compound; symmetry; system; functional; remark; VBM depth below vacuum [eV]; expt.
zinc-blende BP; F-43m; (110) surface, 20.9 Å film; HSE06@PBE; -; 5.89; -
CdPbSTe; R3m; (11-20) surface, 4.2 Å film; HSE06@PBE; -; 5.56; -
InN; -; (10-10) facet, t_film = 15.3 Å; PBEsol+D3(BJ); -; 5.17; -
ordered Zr0.5Ti0.5O2; C2/m; (1 0 0) facet, t_film = 12.1 Å; WC; -; 7.36; -
α-Sn; -; (1 1 0) facet, hydrogen-terminated film, 9.2 Å thick; DFT (LDA); -; 4.51; -
AlScIn2As4; P3m1; (11-20) facet, t_film = 8.4 Å; DFT (LDA); -; 5.27; -
BiAgAsI; R3m; (11-20) facet, t_film = 8.3 Å; PBE+D3(BJ); doubtful: the cells may differ in a second way, such as a distortion that only some of them made, so their differences needn't come from the stated change; 5.01; -
TiSiN2O; Cc; (010) surface, 8.7 Å film; TPSS; -; 5.08; -
GaIn2P3; Imm2; (0 1 0) facet, t_film = 18.2 Å; DFT (r2SCAN); -; 5.27; -
InAl3AsBi3; Cm; (0 1 0) facet, t_film = 4.4 Å; DFT (LDA); -; 5.04; -
hexagonal GeSb2Te4; R-3m; freestanding sheet, number of layers: 2; PBE+D2; -; 4.52; -
ordered Sr0.5Ca0.5F2; P4/mmm; (1 0 1) facet, t_film = 6.5 Å; PBE+D3(BJ); -; 7.78; -
CaH4CdO4; P2/m; sheet, 3 layers; revPBE+D3(BJ); -; 4.51; -
ordered Al0.5Ga0.5As; Cm; (0 1 0) facet, t_film = 6.0 Å; PBE+D3(BJ); -; 5.24; -
HfO2; Pbca; (0 0 1) facet, t_film = 15.3 Å; DFT (LDA); -; 7.59; -
NaAlAsI; Fmmm; (110) surface, 11.7 Å film; DFT (PBE); -; 4.30; -
alpha-VNaO3; -; (0 0 1) facet, t_film = 8.3 Å; DFT (PBE); -; 6.73; -
rutile TiO2; P42/mnm; (1 0 0) facet, t_film = 6.9 Å; DFT (PBEsol); -; 7.81; TiO2 (P42/mnm): ionisation energy = 8.2 eV ((110) face)
Sb4S3SeTe2; -; freestanding sheet; DFT (PBEsol); doubtful; 5.20; -
AlGa3P2As2; Cm; (0 1 0) facet, t_film = 4.0 Å; HSE06@PBE; -; 5.95; -
In3ScTe4; -; (100)-oriented film, thickness ≈ 8 Å, S substituted for the outermost Te; PW91; -; 5.67; -
ordered Mg0.5Zn0.5Se; P3m1; (11-20) facet, t_film = 6.2 Å; PBE+D3(BJ); -; 5.98; -
HfZrO4; -; (001) film, about 8 Å thick ({101} on the underlying tetragonal axes), with Se for the outermost O; DFT (LDA); -; 6.65; -
Pt2HfS6; P-31m; freestanding sheet, 1 layer thick; PBE+D3(BJ); -; 6.16; -